Calculated properties

With r²SCAN+U, we obtain for NiP4O11 (P21/c) a mean atomic volume of 13.0 Å^3/atom. Measurements on it find a volume of 12.85 Å³/atom (299 K, diffraction).